First-principles data

| formula | symmetry | method | result | measured |
|---|---|---|---|---|
| monoclinic Sr3RuRh5P6 | C2 | r2SCAN | enthalpy of formation -1.1 eV atom⁻¹ | - |
| Ba2CaTeO6 | Fm-3m | r2SCAN | net magnetization 0.0 μB per atom | - |
| monoclinic Lu4RhI5 | C2/m | r2SCAN+rVV10 | −Re(ε)/Im(ε) at a wavelength of 633 nm 0.00; R(633 nm) 24 %; luminous transmittance in daylight (10 nm film) 64 %; polarization contrast in reflectance at 633 nm 10 points; imaginary part of the interband dielectric function averaged over 800–2500 nm 2.9; average C_abs/V of a small sphere in water (λ = 700–1350 nm) 4.8 μm² per μm³ | - |
| elpasolite Cs2NaScF6 | - | HSE06 | computed E_g^dir 9.46 eV | - |
| tetragonal Ce2BiN2 | I4/mmm | r2SCAN | enthalpy of formation -1.5 eV atom⁻¹ | - |
| tetragonal NaHoIn6 | P4/mmm | PBEsol, Reuss's bound at 300 K | B_R (300 K, PBEsol) 41.5 GPa | - |
| tetragonal CuGaSi2As4 | I-4 | a calculation of effective masses (r2SCAN on HSE06's structure, without spin-orbit coupling) | energy separation between the VBM and the opposite-spin valence band edge 0.00 eV; larger of mean m_e* and mean m_h* at the r²SCAN level 0.34 mₑ | - |
| Nb6CO2 | P-31m | anisotropic Eliashberg theory in PBEsol | T_c (aniso. Eliashberg) 4.4 K | - |
| tetragonal RbNaF2 | P4/nmm | r2SCAN+rVV10 | net magnetization 0.0 μB per atom | - |
| KNi2CoO6 | C2/m | r2SCAN+U | enthalpy of formation -1.2 eV atom⁻¹ | - |
| monoclinic LiAc2O2(PO4) | P2/c | r2SCAN+rVV10 | computed energy gap 4.8 eV | - |
| monoclinic lanthanum magnesium titanate (La2MgTiO6) | P21/m | PBEsol | enthalpy of formation -3.3 eV atom⁻¹ | - |
| cubic Co3PtN | Pm-3m | r2SCAN | degree of spin polarization of the current -10 %; minimum plasma frequency over all directions 3.58 eV; ħω_p (largest principal component) 3.58 eV; ρ × λ 11.2 10⁻¹⁶ Ω m²; best-axis ρλ product 11.2 10⁻¹⁶ Ω m²; resistivity × electron MFP, worst axis 11.2 10⁻¹⁶ Ω m² | - |
| orthorhombic NbNS | Pmmn | r2SCAN+D4, averaged at 300 K | mean hole effective mass m_h* 0.25 mₑ | - |
| tetragonal lithium metaborate (LiBO2) | P41212 | HSE06 | computed energy gap 9.6 eV | LiBO2 (P21/c): optical gap = 7.56 eV (vacuum-UV transmission cutoff) |
| rhombohedral PdSnS | R3 | HSE06 | net magnetization 0.0 μB per atom | - |